BaThSc2PtGeN (space group P4/nmm, no. 129) by r2SCAN → energy relative to the most stable decomposition products 38 meV/atom, electronic density of states at the Fermi level N(EF) 0.39 per eV per atom
Na3AlTe3 (space group Cmc2_1, no. 36) by r2SCAN+rVV10 → V/N 32.3 Å^3/atom; vs observed: Na3AlTe3 (P21/c): volume 31.50 Å³/atom (diffraction)
Ru11HIO47 (space group P1, no. 1) by optB86b-vdW → calculated density 3.57 g/cm^3, energy relative to the most stable decomposition products 31 meV/atom
Rh7CuGe8 (021) surface (space group Pm, no. 6) by r2SCAN (remark: on the second side of (021), next to Rh) → activation barrier Ea for H2(ads) dissociation calculated with the r2SCAN functional 0.13 eV, r2SCAN TS energy for H2 dissociation relative to the gas-phase molecule and clean surface -0.05 eV, r2SCAN final-state (FS) energy of H2 split into neighbouring adsorbates -0.12 eV
inverse spinel CuGa2O4 (001) surface (space group Imma, no. 74) by r2SCAN+U+rVV10 → surface energy γ 1.44 J/m^2
Hf2WC3 (10-11) surface (space group P6_3/mmc, no. 194) by r2SCAN → surface energy γ 2.98 J/m^2
Hf7N (11-21) surface (space group P6_3/mmc, no. 194) by PBEsol → surface energy γ 2.15 J/m^2
marcasite-type RuN2 (110) surface by r2SCAN → surface energy γ 1.38 J/m^2
Ba3PbBi4O12 (space group P1, no. 1) by PBE0 → calculated bandgap energy 1.71 eV
Mg2InAl3Te4Se4 (space group P1) by r2SCAN+rVV10 → V/N 29.3 Å^3/atom
orthorhombic K3SbS4 by r2SCAN+rVV10 → calculated bandgap energy 2.67 eV
Sc3GaO6 (space group R-3, no. 148) by r2SCAN → V/N 11.4 Å^3/atom
Y4Cu2O9 (space group P-42_1c, no. 114) by r2SCAN+U → enthalpy of formation -2.84 eV/atom
Sc2GeTe (space group R-3m, no. 166) by r2SCAN → net spin moment 0.00 μ_B/atom
SbC2N2F5 (001) surface (space group Cmcm, no. 63) by r2SCAN+rVV10 → surface energy γ 0.14 J/m^2
monoclinic Cu2SiS3 by r2SCAN → enthalpy of formation -0.56 eV/atom
PtSnGe (space group P2_1/c, no. 14) by r2SCAN → shear modulus G 35 GPa, Young's modulus (Y) 95 GPa
CaGeWO6 (310) surface (space group Pna2_1, no. 33) by r2SCAN → ionization potential (IP) 6.93 eV
BaBi2O4 (space group P1, no. 1) by r2SCAN → net spin moment 0.00 μ_B/atom
BaSr2PdBO2N (001) surface (space group P4/nmm, no. 129) by r2SCAN+rVV10 → vacuum work function 1.92 eV
ScGeSe (space group P-3m1, no. 164) by HSE06+D3 → calculated bandgap energy 0.00 eV
LiBaScS3 (space group Cmcm, no. 63) by r2SCAN → bulk modulus K 58 GPa
In6Zr9N13 (space group P-3m1) by PBEsol → V/N 15.0 Å^3/atom
Ag3TaF8 (space group P1, no. 1) by HSE06 → calculated direct gap Eg^dir 3.99 eV